Calculated properties

AgSi2 [I4/mcm] by r2SCAN → volume 17.1 Å³/atom
Mg3Sn2O7 [Cmc2_1] by MACE-MPA-0 (machine-learned potential) → volume 11.5 Å³/atom
orthorhombic MgGeN2 [Pna2_1], biaxial ε∥ = +3%, (001) plane by PBEsol → volume 12.2 Å³/atom
layered LiNbO2, biaxial ε∥ = -1%, (0001) plane by MACE-MPA-0 (machine-learned potential) → volume 10.0 Å³/atom; vs measured: unstrained LiNbO2 (P63/mmc): volume 9.66 Å³/atom (diffraction)
Ti2O3 [R-3c], at 15 GPa by MACE-MPA-0 (machine-learned potential) → volume 10.0 Å³/atom; vs measured: Ti2O3 (R-3c) at ambient pressure: volume 10.44 Å³/atom (diffraction)
TiZr2O6 [Immm] by MACE-MPA-0 (machine-learned potential) → volume 10.8 Å³/atom
Pb3MgSnS5 [I4mm] by SevenNet-l3i5 (machine-learned potential) → volume 25.3 Å³/atom
Mg3ZnO4 [P-3m1], 25% unlike-species pairs, P-3m1 ordering by rigid-ion Morse (force field) → volume 11.2 Å³/atom
rock-salt SnSe by RPBE → volume 28.6 Å³/atom; vs measured: volume 27.27 Å³/atom (diffraction)
NaLaTi2O6 [Pmm2], pressure: 10 GPa by LDA → volume 10.8 Å³/atom
NaScSTe [P21/m], Pm order with 56% unlike pairs by PBE → volume 24.8 Å³/atom
Ru5CuAl6 [Cmmm], uniaxial [001] strain of -2.4% by PET-OMAD-S (machine-learned potential) → volume 13.0 Å³/atom
HfVO4 [Pc], biaxial ε∥ = +0.75%, (010) plane by PBEsol → volume 10.5 Å³/atom
EuNi3C [Imma] by PBE+U → volume 14.0 Å³/atom
Si5C3Ge2 [P3m1] by PET-MAD-S 1.6 (machine-learned potential) → volume 13.5 Å³/atom
W2C [Pbcn], +0.8% uniaxial strain along [001] by PBEsol → volume 12.3 Å³/atom
In2AlN3 [P3m1] by PBEsol → volume 13.8 Å³/atom
kesterite Cu2ZnSnS4, biaxial ε∥ = +0.8%, (001) plane by PBEsol → volume 19.6 Å³/atom; vs measured: unstrained Cu2ZnSnS4 (I-4): volume 20.02 Å³/atom (293 K, diffraction)
ice VIII (H2O), biaxial ε∥ = -1%, (001) plane by CHGNet 0.3.0+D3(BJ) (machine-learned potential) → volume 6.2 Å³/atom; vs measured: unstrained H2O (I41/amd): volume 6.20 Å³/atom (diffraction)
AlAsO4 [P3_121], uniaxial [0001] strain of +0.8% by PET-OMat-S (machine-learned potential) → volume 14.7 Å³/atom; vs measured: unstrained AlAsO4 (P3121): volume 13.66 Å³/atom (diffraction)
Al3AsS3 [R3m] by PBEsol → volume 19.0 Å³/atom
Ti3C2Ge [P63/mmc], +0.8% biaxial strain in the (0001) plane by PBEsol → volume 12.2 Å³/atom
LaBiRu2O6 [R32], pressure: 7.5 GPa by PBEsol → volume 11.6 Å³/atom
PbAl2HfO6 [I-42m], pressure: 5 GPa by PBEsol → volume 10.1 Å³/atom